ruthenium tungsten oxide (RuWO5) (I4mm, no. 107) (+2.25% shear strain between [100] and [001]) was studied in HSE, where its largest on-site spin moment equals 1.016 μB.
Within r²SCAN, 4H-ZnS (+3% biaxial strain in the (0001) plane) is found to have a volume of 20.4 Å3/atom. Experimentally, unstrained ZnS (4-layer polytype, P63mc) has a volume of 19.81 Å³/atom (diffraction).
Within GGA-PBEsol, the Sr-Zr-Pd-Ga compound SrZrPd4Ga4 (P4mm, no. 99) is found to have a density of states N(E) averaged over approximately EF ± 0.2 eV of 0.588 states/eV per atom.
barium copper gallium hydride (BaCuGaH6) (F-43m, no. 216) was studied in revTPSS (remark: doubtful: it includes the strain energy of another functional's geometry), where its heat of formation equals -0.02 eV/atom.
Within GGA-PBEsol, VNiAg (Imm2) is found to have a heat of formation of 0.14 eV/atom.
Within r²SCAN, a nanosheet of titanium telluride (TiTe2) (+3.6% biaxial strain in its plane) is found to have a calculated Eg of 0.00 eV.
Within MACE-MPA-0 (machine-learned potential), PbGe (I-4m2) is found to have a volume of 26.2 Å3/atom.
Within PBEsol0, brookite (TiO2) is found to have a calculated minimum direct band gap of 4.536 eV. Experiment gives it a band gap of 3.0 eV (brookite).
Ca2TaSnO6 (P4/mmm) (at 2.5 GPa) was studied in r²SCAN+rVV10, where its density of states N(E) averaged over approximately EF ± 0.2 eV equals 0.369 states/eV per atom.
Within CHGNet 0.3.0 (machine-learned potential), 4H-SiC (+1.5% biaxial strain in the (0001) plane) is found to have a volume of 10.7 Å3/atom. Measurements on unstrained SiC (R3m) find a volume of 10.35 Å³/atom (diffraction).
Within r²SCAN, B2NP (R3m, no. 160) (+2% biaxial strain in the (0001) plane) is found to have a calculated minimum direct band gap of 1.506 eV.
Within non-SCC DFTB (tight binding), stishovite (SiO2) (P42/mnm) is found to have a volume of 7.5 Å3/atom. Experiment gives SiO2 (P42/mnm) a volume of 7.76 Å³/atom (diffraction).
Within PBE+D3(BJ), SnHfTe3S (Pm, no. 6) is found to have a volume of 29.1 Å3/atom.
CSnO4 (C2, no. 5) was studied in optB88-vdW, where its calculated Eg equals 0.70 eV.
A nanosheet of CuTe2Cl (+1.2% biaxial strain in its plane) was studied in HSE06+D3(BJ), where its E_vac − E_VBM equals 5.92 eV.
ilmenite NiTiO3 (R-3) (+2.4% uniaxial strain along [1-100], other dimensions held) was studied in GGA-PBE, where its mean nearest-neighbour (NN) spacing equals 1.926 Å, its distance from nickel to the closest atom in its first coordination shell equals 2.063 Å and its largest Ni–ligand distance in the first coordination shell equals 2.125 Å.
TaNbO5 (I4mm) (at 8 GPa) was studied in GLLB-SC, where its calculated Eg equals 3.54 eV.
Within r²SCAN, AuCuSn2 (P3m1) is found to have a heat of formation of -0.08 eV/atom.
the Mg-Sc-Co compound Mg16Sc6Co7 (Fm-3m, no. 225) was studied in GGA-PBE, where its volume equals 18.4 Å3/atom.
Within PW91, ordered Ta0.5Nb0.5As0.5P0.5 (Imm2, no. 44) (-3.6% biaxial strain in the (010) plane) is found to have a density of states N(E) averaged over approximately EF ± 0.2 eV of 0.136 states/eV per atom.
Within GGA-PBE, Hf3VO8 (Amm2) is found to have a total magnetic moment per atom of 0.08 μB per atom.
Within GGA-PBE, strontium titanium niobium oxide (Sr2TiNbO6) (P4/mmm, no. 123) (+1.6% uniaxial strain along [100], other dimensions held) is found to have a mean nearest-neighbour (NN) spacing of 2.156 Å, a distance from titanium to the closest atom in its first coordination shell of 1.994 Å and a largest Ti–ligand distance in the first coordination shell of 2.036 Å.
MgSiO3 (R32, no. 155) was studied in MACE-MPA-0+D3(BJ) (machine-learned potential), where its Hill-averaged shear modulus GH equals 124.6 GPa, its Hill Young's modulus EH equals 313.3 GPa, its elastic constant C11 equals 374.2 GPa, its elastic constant C12 equals 155.8 GPa, its elastic constant C13 equals 109.2 GPa and its elastic constant C33 equals 438.5 GPa. In the lab, MgSiO3 (bridgmanite, Pnma) shows a shear modulus of 184.2 GPa. In the lab, MgSiO3 (phase not stated) shows a Young's modulus of 90 GPa (ceramic).
Zn5Sb (R32) was studied in GGA-PBE, where its volume equals 19.8 Å3/atom.